* MnFe4Zn (space group P-3m1): r²SCAN with spin–orbit coupling magnetocrystalline anisotropy constant -0.47 MJ/m³, magnetocrystalline anisotropy energy -0.043 meV per magnetic atom
* LaLuO3(001) [Pnma] deposited on PbS(110) [Fm-3m]: r²SCAN+rVV10 with HSE06 band edges (remark: this method missed its lab check) conduction band step from PbS to LaLuO3 4.20 eV
* pirquitasite (Ag2ZnSnS4) (space group I-4, no. 82), substitutional gadolinium impurity at the silver site, site 2c at 0 0.5 0.25, in the growth that favours it most: r²SCAN with HSE06 band edges defect formation energy of the +2 charge state for EF at the valence band edge 0.04 eV
* BaSrIn (space group I4mm, no. 107): r²SCAN Vzz at the In nucleus -4.85 ×10²¹ V/m², indium electric field gradient (EFG) asymmetry parameter 0.00, size of the In NMR quadrupolar coupling CQ 90.5 MHz, highest-frequency In NQR line 15.1 MHz
* Sc3Co2Cu (space group P4/mmm, no. 123): r²SCAN energy span of the magnon dispersion 557 meV
* Ba2Sr6Ca (space group C2/m, no. 12): r²SCAN magnetic moment per atom 0.01 μ_B/atom
* Si1−xGex (x = 0.5)/Si1−xGex (x = 0.625) heterojunction, coherently strained to (001)-oriented Si0.5Ge0.5: HSE06 with spin–orbit coupling (remark: the electron barrier from the first layer into the second missed its lab check) conduction band step from Si0.5Ge0.5 to Si0.375Ge0.625 0.074 eV
* C36H22F10 (space group P-1, no. 2): r²SCAN+rVV10 shifted to the HSE06 gap index of refraction at 589 nm 2.68
* TiNiSb (space group F-43m): PBE+U magnetic moment per atom 0.00 μ_B/atom
* wurtzite AlN (space group P63mc), N on Al's site: HSE06 E_ZPL (hole capture, initial charge -1) 2.81 eV, Franck-Condon shift dFC for capture of a hole by a center of charge -1 1.37 eV, mean phonon energy ħω for hole capture at q = -1 65 meV, lower bound on the Huang–Rhys factor S for hole capture in charge state -1 21.0, classical barrier ΔEb for non-radiative hole capture in the -1 charge state 0.38 eV, luminescence peak if a centre of charge -1 captures a hole radiatively 1.44 eV
* Ir2InGa2 (space group I4/mmm, no. 139): r²SCAN Vzz at the Ir nucleus -36.0 ×10²¹ V/m², iridium electric field gradient (EFG) asymmetry parameter 0.00, size of the Ir NMR quadrupolar coupling CQ 710 MHz, highest-frequency Ir NQR line 355 MHz
* InVO4-V, native oxygen interstitial: r²SCAN with HSE06 band edges trap depth Ec − Et (0/2-) 0.64 eV
* Li2PdP2O7 (space group Imma, no. 74): r²SCAN Fröhlich α (holes) 4.20, polaronic binding energy of a hole 376 meV
* CuAuIn2S4 (space group Fmm2, no. 42), vacant gold site: HSE06 trap level Et − Ev (+/0) 0.05 eV, trap depth Ec − Et (+/0) 1.70 eV
* Sr3Pt2Ge4 (space group C2/m, no. 12): r²SCAN Vzz at the Pt nucleus 12.5 ×10²¹ V/m², platinum electric field gradient (EFG) asymmetry parameter 0.16
* MgSiAs2(001) [I-42d]/InGaP2(001) [P-4m2] [zincblende (100)] interface, fit 3: r²SCAN+rVV10 interfacial separation energy per unit area 2.31 J/m²
* sulvanite-type Cu3TaSe4: GW (G₀W₀@r²SCAN) calculated band-gap energy 2.65 eV; vs expt.: band gap = 2.35 eV
* BaSrNiO4 (space group I4mm, no. 107): r²SCAN TC 332 K
* Pd2Cu3Au (space group P4/mmm, no. 123): r²SCAN palladium electric field gradient (EFG) asymmetry parameter 0.00, size of the Pd NMR quadrupolar coupling CQ 0.696 MHz, highest-frequency Pd NQR line 0.209 MHz, Vzz at the Au nucleus -8.23 ×10²¹ V/m², gold electric field gradient (EFG) asymmetry parameter 0.00, size of the Au NMR quadrupolar coupling CQ 109 MHz
* Sr5Au2Ga (space group I4/mcm): r²SCAN Vzz at the Au nucleus -14.1 ×10²¹ V/m², gold electric field gradient (EFG) asymmetry parameter 0.56, size of the Au NMR quadrupolar coupling CQ 186 MHz, highest-frequency Au NQR line 97.7 MHz, Vzz at the Ga nucleus 0.61 ×10²¹ V/m²
* Y5Nb2O12 (space group C2/m, no. 12): r²SCAN shifted to the HSE06 gap direct absorption coefficient at 589 nm 4.9 per μm
* Mg8RuSn2 (space group Immm, no. 71): r²SCAN 33 component of the elastic stiffness tensor in Voigt notation 83.3 GPa
* Sc6Fe (space group Pnma, no. 62): r²SCAN number of electrons outside the atoms per formula unit 0.42
* TiMn2 (space group P63/mmc, no. 194): PBE0 formation energy 0.07 eV atom⁻¹; vs expt.: formation enthalpy = -87 kJ/mol (at 298 K, by drop calorimetry)